DFT results

PBEsol run on CuGaSSe (Cc, #9), (010) surface, slab thickness = 15.4 Å finished: E_vac − E_CBM = 4.27 eV
PBE run on Ir finished: electronic DOS in a window of about ±0.4 eV centered on the Fermi energy = 1.000 states/eV per atom, ħω_p (directional average) = 10.46 eV, bulk resistivity × MFP, directional mean = 3.720 10⁻¹⁶ Ω m² [lab value: Ir (Fm-3m): product of resistivity and mean free path = 3.8 10⁻¹⁶ Ω m² (film, 295 K, by Fuchs' model, Fuchs-Sondheimer fit of resistivity against thickness)]
PBE run on zinc-blende HgSe (F-43m), (110) surface, 8.9 Å film finished: ionization energy = 5.35 eV [lab value: HgSe (F-43m): ionisation energy = 5.8 eV (photoelectric threshold)]
LDA run on W3S4Se2 (Cm, #8), 2D form, 3L (remark: doubtful) finished: ionization energy = 4.63 eV
MACE-MPA-0 (machine-learned potential) run on TiGeSi (P2/c, #13), (001) surface, slab thickness = 6.5 Å finished: E_surf = 1.53 J/m2
r2SCAN run on Au3AgIn (P3m1, #156), (11-20) surface, slab thickness = 4.6 Å (remark: doubtful) finished: electronic DOS in a window of about ±0.2 eV centered on the Fermi energy = 0.259 states/eV per atom
PBE+D3(BJ) run on SnMoS4 (P-6m2, #187) finished: calculated electronic gap between occupied and empty levels = 0.123 eV
r2SCAN run on orthorhombic CdP2, Sb_P defect (site 2 of 2), 1 out of 16 finished: lattice parameter a = 10.04 Å, lattice parameter b = 5.478 Å, lattice constant c = 5.264 Å, mean dopant-site bond length (CN = 2) = 2.485 Å, lattice volume change on a per-atom basis = 3.128 %